Calculated properties

hcp Gd (P6_3/mmc); r2SCAN+D3; volume per atom: 33.0 Å³ per atom; vs observed: volume 33.05 Å³/atom (106 K, diffraction)
alpha-MoNa2O4; MS2; cell parameter a: 9.063 Å; vs observed: a = 9.108 Å (298 K)
GaZr2 (I4/mcm); RPBE; magnetization M: 0.00 μ_B/atom
celestine (O4SSr) (Pnma), using the r²SCAN-relaxed structure; r2SCAN with independent particles and HSE06's gap, where absorption reaches 1 per μm (remark: by direct transitions alone, 0.78 eV above the indirect gap); calculated Eg (optical): 8.87 eV
C14 Cr2Ti (P6_3/mmc); RPBE; volume per atom: 13.8 Å³ per atom; vs observed: volume 14.05 Å³/atom (diffraction)
BaCuDy2O5 (Pnma); DFT (PBEsol); heat of formation: -2.80 eV per atom
FeB-type BMn (Pnma); rev-vdW-DF2; magnetization M: 0.91 μ_B/atom; vs observed: saturation moment per atom 0.915 μB (FeB type)
bcc Ba; r2SCAN+D4; cell parameter a: 5.045 Å; vs observed: a = 5.02 Å (bcc)
chalcopyrite AgGaSe2; r2SCAN+rVV10; heat of formation: -0.52 eV per atom; vs observed: formation enthalpy -239.4 kJ/mol (298 K, EMF)
Ba3NiO9Ta2 (P-3m1); B3LYP; Ni spin moment: 1.73 μB
CCsNS (Pnma); r2SCAN0; calculated bandgap energy: 6.53 eV
As2EuIn2 (P6_3/mmc); revPBE+D3; magnetization M: 1.40 μ_B/atom; vs observed: saturation moment per atom 1.38 μB (single crystal, in a saturating field, 2 K, magnetization isotherm)
Ge3O11Pb5 (P3); r2SCAN+D3; incompressibility: 40 GPa; vs observed: bulk modulus 39.51 GPa (trigonal, single crystal, 298 K, Hill average of single-crystal constants, adiabatic, ultrasonic pulse)
Au2Hf (I4/mmm); vdW-DF-cx; volume per atom: 18.0 Å³ per atom
CsSnI3 (Pnma); r2SCAN0 (remark: it relaxed far from the starting structure); volume per atom: 46.9 Å³ per atom; vs observed: volume 43.59 Å³/atom (300 K, diffraction)
FeB-type HfSi; B3LYP; cell parameter a: 6.967 Å; unit-cell edge length b: 3.805 Å; c-axis length: 5.267 Å; vs observed: a = 6.889, b = 3.772, c = 5.223 Å (diffraction, on the paper's own axes)
CuRbS3Zr (Cmcm); r2SCANh; calculated minimum direct band gap: 1.46 eV; vs observed: band gap 1.44 eV (diffuse reflectance)
In2S6Zn3 (P3m1), structure relaxed with r2SCAN+rVV10; DD-RSH-CAM with spin-orbit coupling; calculated minimum direct band gap: 1.10 eV; vs observed: band gap 2.8 eV (optical absorption)
monteponite (CdO); r2SCAN+D4 (remark: without LO-TO splitting); highest Γ-point phonon frequency: 270 1/cm; vs observed: highest zone-centre phonon 262 cm⁻¹ (rocksalt, infrared measurements)
orthorhombic BCr; SCAN (remark: in its own antiferromagnetic order); magnetization M: 0.00 μ_B/atom
alpha-MoO3 (Pnma), on the r2SCAN+rVV10 structure; diffusion Monte Carlo; energy required to separate the solid into free neutral atoms: 5.40 eV per atom; vs observed: cohesive energy 2136 kJ/mol (orthorhombic, atomization energy at 0 K)
RbAg2SbS4 (P3221); vdW-DF3-opt2; cell parameter a: 6.629 Å; c-axis length: 16.631 Å; vs observed: a = 6.63, c = 16.7 Å (diffraction)
LuNi2B2C (I4/mmm); HSEsol; isotropic shear modulus: 79.6 GPa; polycrystalline Young's modulus E: 212 GPa; ν (polycrystalline): 0.333; elastic modulus C11: 305 GPa; elastic modulus C12: 171 GPa; elastic modulus C13: 164 GPa; vs observed: C11 293.9 GPa (77 K, ultrasonic phase method), C12 163.4 GPa (77 K, ultrasonic phase method)
orthorhombic InLaO3 (Pnma), using the r²SCAN-relaxed structure; G0W0@r2SCAN, plus r2SCAN's shift by spin-orbit coupling; calculated bandgap energy: 4.70 eV
O18Pb2Se5V3 (Pnma); r2SCAN+D4; V spin moment: 0.70 μB
RbSb (P212121), on the r2SCAN+rVV10 structure; an optimally tuned hybrid with spin-orbit coupling; calculated minimum direct band gap: 1.35 eV; vs observed: band gap 0.88 eV
C14 HfMn2 (P63/mmc); revPBE+D3; heat of formation: -0.29 eV per atom; vs observed: formation enthalpy -60.9 kJ/mol (powder, high-temperature direct synthesis calorimetry)
NiWO4 (P2/c); revPBE; calculated minimum direct band gap: 1.30 eV; vs observed: NiWO4 (P2/c): smallest direct gap 3.0 eV (nanostructure, UV-Vis-NIR absorbance)
P2S6Zn2 (C2/m), structure relaxed with r2SCAN+rVV10; DD-r2SCANH with spin-orbit coupling; calculated minimum direct band gap: 3.95 eV
hcp CrH; B3LYP; Cr spin moment: 3.05 μB
Cu (Fm-3m); PBEsol, Reuss's bound at 300 K, on the crystal relaxed again in that; incompressibility: 158 GPa; vs observed: bulk modulus 140 GPa (293 K, soft)
forsterite (Mg2O4Si) (Pnma); r2SCAN+rVV10; incompressibility: 135 GPa; vs observed: bulk modulus 127 GPa